[r²SCAN] intermetallic ZrAuZn4 (P6/mmm), -0.8% (11-20) biaxial strain: atomic volume = 15.8 Å³/atom
[HISS] GeIn2Te (I-42d), -0.8% (001) biaxial strain: atomic volume = 31.8 Å³/atom
[LDA] Na2PtS2 (Cmc21): atomic volume = 19.0 Å³/atom
[GGA-PBEsol] MgPb2SSe2 (P3m1): atomic volume = 24.7 Å³/atom
[GGA-PBEsol] akimotoite (MgO3Si): atomic volume = 8.8 Å³/atom [experiment: volume = 8.75 Å³/atom (diffraction)]
[GGA-PBEsol] CLa3Sb (Pm-3m): atomic volume = 26.7 Å³/atom
[r²SCAN] gallium aluminum nitride (GaAlN2) (P-4m2), at 2.5 gigapascals: atomic volume = 10.8 Å³/atom
[rev-vdW-DF2] S (Cmcm): atomic volume = 23.9 Å³/atom [experiment: S (Fddd): volume = 25.76 Å³/atom (298 K, diffraction)]
[rVV10] hafnium platinum sulfide (Hf2PtS6) (P-3m1), ε_[11-20] = -1%, uniaxial: atomic volume = 21.5 Å³/atom
[GGA-PBEsol] Y2Sc2AlN5 (R3m), +2% uniaxial strain along [1-100]: atomic volume = 12.0 Å³/atom
[GGA-PBEsol] GePbSTe (Cm): atomic volume = 25.9 Å³/atom
[HSE] HgS3TeZn3 (R3m), ε_[1-100] = -1.6%, uniaxial: atomic volume = 23.2 Å³/atom
[HSE] AgIn5S4Se4 (P-42m): atomic volume = 28.0 Å³/atom
[optPBE-vdW] hafnium zirconium antimonide (HfZrSb) (C2/c): atomic volume = 22.7 Å³/atom
[r²SCAN+SOC] intermetallic Ti5V3 (P4/mmm): atomic volume = 15.7 Å³/atom
[GFN1-xTB (tight binding)] BN (F-43m), +1.6% biaxial strain in the (110) plane: atomic volume = 6.1 Å³/atom [experiment: unstrained BN (F-43m): volume = 5.91 Å³/atom (diffraction)]